DFT (PBEsol) predicts that Na2HgBrCl3 [Amm2] has a volume of 25.9 Å³ per atom.
DFT (PBEsol) predicts that Zn3In [R-3m] has a volume of 17.3 Å³ per atom.
r2SCAN+SOC gives rhombohedral AuLaMgPt [R3m, rhombohedral] a volume of 22.3 Å³ per atom.
DFT (PBEsol) predicts that ScAuSn [P63mc] has a volume of 20.9 Å³ per atom. In the lab, ScAuSn (F-43m) shows a volume of 22.04 Å³/atom (diffraction).
DFT-LDA gives monoclinic PS2Zr2 [C2/m, monoclinic] a volume of 19.5 Å³ per atom.
DFT-LDA gives Zn2SiO4 [I-42m] a volume of 11.8 Å³ per atom. When Zn2SiO4 (R-3) is measured, the volume is 12.42 Å³/atom (diffraction).
SevenNet-0 (machine-learned potential) gives tetragonal Sc3YZn4 [P4/mmm, tetragonal] a volume of 19.9 Å³ per atom.
r2SCAN meta-GGA gives Li3NbO4 [I4/mmm] (at 3 GPa) a volume of 8.6 Å³ per atom. Experimentally, Li3NbO4 (C2/m) at ambient pressure has a volume of 9.39 Å³/atom (20 K, diffraction).